When ZrTi6Si4 (R-3m) is calculated with LDA, the calculated band gap is 0.00 eV.
We ran HSE06 on Ca4N2BrI(11-20) surface (R-3m, No. 166) (3.7 Å film) and found that its surface energy is 0.47 J/m².
We ran r2SCAN on a neutral Hf-site vacancy (site 1 of 3) in Hf5ZrC6 (hafnium zirconium carbide) (P-3m1, No. 164) (36-atom cell) and found that its density of states within about 0.4 eV of the Fermi level is 0.274 states/eV per atom.
When Sc6Te2Se(010) surface (C2/m, No. 12) (5.7 Å film) is calculated with r2SCAN, the work function is 3.22 eV.
When a neutral Cu interstitial in Ca2CuN2 (I4/mmm) (25-atom cell) is calculated with PBEsol, the density of states within about 0.4 eV of the Fermi level is 0.547 states/eV per atom.
When In6P5Sb (P3m1, No. 156) is calculated with PBEsol+D3, the calculated gap between filled and empty levels is 0.000 eV.
When an As dopant on a Ge site (site 1 of 3) in ZrTiNi2Ge4 (zirconium titanium nickel germanide) (P4mm, No. 99) (1 in 16) is calculated with HSE06, the substitution energy is -0.43 eV.
When ZrNiAuAl intermetallic (P-3m1, No. 164) is calculated with PBEsol, the density of states within about 0.2 eV of the Fermi level is 0.496 states/eV per atom.
When a Ti dopant on an In site in Al4InBAs6 (P3m1, No. 156) (1 in 4) is calculated with r2SCAN (remark: doubtful), the substitution energy is -0.41 eV.
We ran PET-MAD-S 1.6 (machine-learned potential) on the (010) face of Fr2Na3I5 (francium sodium iodide) (C2/m, No. 12) (9.9 Å film) and found that its surface energy is 0.19 J/m².
When the (100) surface of Sc2Au2Zn3 (C2/m) (4.4 Å film) is calculated with r2SCAN, the mean distance to the nearest neighbour is 2.570 Å, the distance between the film's outermost nuclei is 2.964 Å and the shortest distance between two atoms is 2.521 Å.
We ran PBEsol on AuCr4GeC2 (P-6m2, No. 187) and found that its volume is 11.1 Å³ per atom.
We ran r2SCAN-L on a Ga dopant on a Si site in Fe2Al3Si (iron aluminum silicide) (Fd-3m, No. 227) (1 in 4) and found that its density of states within about 0.4 eV of the Fermi level is 0.588 states/eV per atom.
We ran HSE06 on Cu2SiTe3 (Fdd2, No. 43) and found that its calculated widest gap near the Fermi level is 0.803 eV and its calculated gap between filled and empty levels is 0.803 eV.
When a neutral Ge-site vacancy (9-fold site) in Sr2PdGe2 (strontium palladium germanide) (C2/m, No. 12) (30-atom cell, from the pure elements) is calculated with HSE06 (remark: doubtful: it includes the strain energy of another functional's geometry), the defect formation energy is 1.35 eV.
When a S dopant on a N site (site 4 of 6) in AlB2N3 (Pm, No. 6) (1 in 36) is calculated with TASK, the calculated widest gap near the Fermi level is 3.469 eV and the calculated gap between filled and empty levels is 0.000 eV.
When AlGaSi2O6 (P31m) is calculated with r2SCAN, the hole mass (harmonic mean over directions) is 0.729 m_e and the energy of mixing from GaSiO3 and AlSiO3 in the P-31m structure is -21.68 meV/atom.
When CaAlGeO4F (C2/c) is calculated with SevenNet-l3i5 (machine-learned potential), the volume is 11.8 Å³ per atom.
When the (11-20) surface of Ta2AlC MAX phase (P63/mmc) (4.6 Å film) is calculated with PET-OMat-S (machine-learned potential), the surface energy is 2.63 J/m².
We ran r2SCAN+D3(BJ) on the (11-20) surface of La3ZnN (R-3c) (7.0 Å film) (remark: doubtful: it includes the strain energy of another functional's geometry) and found that its surface energy is 1.05 J/m².
We ran PBEsol+DMFT on Cs2NaTiBr6 (Fm-3m) and found that its calculated band gap is 0.93 eV.
When the (11-20) surface of Hf3ZrBi2As2 (P3m1) (5.9 Å film) is calculated with r2SCAN, the surface energy is 1.35 J/m².
When Ca3Ga2Ge4 (C2/m) is calculated with PET-MAD-S 1.6 (machine-learned potential) (remark: without LO-TO splitting), the top optical phonon is 245 cm⁻¹.
We ran optB88-vdW on a Sb dopant on a Zn site in ZnSr2TeO6 (C2/m, No. 12) (1 in 4) (remark: doubtful) and found that its calculated widest gap near the Fermi level is 0.737 eV. In experiments on undoped ZnSr2TeO6 (C2/m), the band gap is 4.14 eV (powder, 298 K, diffuse reflectance).